W2CO2 [P6_3/mmc], compare: mixture by LDA against the same mixture -> energy in LDA above the mixture of its competing phases 27 meV per atom
germanium (dopant: gallium, concentration: 10^19.7 atoms/cm³, growth temperature: 900 °C) by HSE (25% exact exchange in Si, 33% in Ge) defect energies with mass action -> log10 of the holes per cm³ 19.70, supersaturation -0.669 eV
AlOF [P2_1/c], (100)-oriented surface by r2SCAN meta-GGA -> ionization energy 10.5 eV
α-NbO(PO4) by r2SCAN+rVV10 -> volume 12 Å³/atom; vs experiment: volume = 11.97 Å³/atom (298 K, diffraction)
ZrIr2 [I41/amd] by r2SCAN meta-GGA -> formation energy -0.9 eV/atom
Rb2BaW2O8 [C2/c] by r2SCAN meta-GGA -> net magnetic moment 0.0 μB/atom
LaHo2Ni2 intermetallic [C2/m] by r2SCAN meta-GGA (remark: 4f moments left out; the magnetic order is undecided) -> net magnetic moment 0.1 μB/atom
Pd2BiTe [P-6m2] by r2SCAN meta-GGA -> formation energy -0.4 eV/atom
La2Pr2O4Se3 [Amm2], (100)-oriented surface by the study of adsorption in HSE06 (starting from r2SCAN's structures) -> adsorption energy of H by HSE06 0.16 eV
potassium indium oxide K4In2O3 [C2/m] by optB86b-vdW -> volume 23 Å³/atom
barium ruthenium germanide BaRu2Ge2 [I4/mmm] by r2SCAN meta-GGA -> density 7.56 g/cm³, cohesive energy 4.99 eV/atom, states at Fermi level 0.37 per eV per atom
cadmium-doped InSe with a dopant concentration of 10^17.8 cm⁻³, grown at 650 °C and anion share 1 by HSE06 defect energies in mass action -> supersaturation 0.254 eV